Simulation summary

tetraindium triselenide [Pnnm] by HSEsol => TD 191 K; vs observed: Debye temperature = 198 K (from elastic constants, ultrasonic pulse-echo)
YAuGe [P6₃mc] by r2SCANh => TD 282 K; vs observed: Debye temperature = 289 K (calorimetric, T^3 term of the low-temperature specific heat)
galena (PbS) [Fm-3m] by B3LYP => TD 227 K; vs observed: Debye temperature = 229 K (from elastic constants)
TiFe [Pm-3m] by B3LYP => TD 626 K; vs observed: Debye temperature = 529 K (CsCl type, Mossbauer lattice temperature from 78-295 K slope, bare Fe atom mass assumed, 57Fe Mossbauer recoil-free fraction)
Ba₄Ag₃Ge₂₀ [Pm3̄n] by PBE0 (remark: perhaps far from converged in the k-mesh) => TD 218 K; vs observed: Debye temperature = 231 K (type-I clathrate, diffraction, powder XRD ADPs)
γ-lithium aluminate by HSEsol => TD 687 K; vs observed: LiAlO2 (phase not stated): Debye temperature = 676 K (calorimetric, low-temperature heat capacity)
chromium tetraphosphide [C2/c] by HSE06+D3 => TD 622 K
indium antimonide by B3LYP => TD 204 K; vs observed: Debye temperature = 203 K (zincblende, 300 K)
rock salt europium telluride [Fm3̄m] by r2SCANh => TD 195 K; vs observed: Debye temperature = 140 K (calorimetric, specific heat)
CeNi2Al3 [P6/mmm] by HSE06+D3 => TD 473 K
sodium chloride by B3LYP => TD 307 K; vs observed: Debye temperature = 280 K (calorimetric, fit at T near theta/2)
A15 Nb₃Ir by r2SCANh => TD 418 K; vs observed: Debye temperature = 377 K (calorimetric, specific heat)
molybdenum by B3LYP => TD 455 K; vs observed: Debye temperature = 380 K (bcc, mean value)
alpha-bismuth oxide by PBE0 => TD 224 K; vs observed: Debye temperature = 316 K (α)
zinc blende cadmium sulfide [F4̄3m] by B3LYP => TD 233 K; vs observed: CdS (P63mc): Debye temperature = 219 K
manganese orthosilicate olivine by HSEsol => TD 532 K; vs observed: Debye temperature = 535.2 K (olivine, single crystal, 298 K, from elastic constants, Hill average of single-crystal constants, resonance)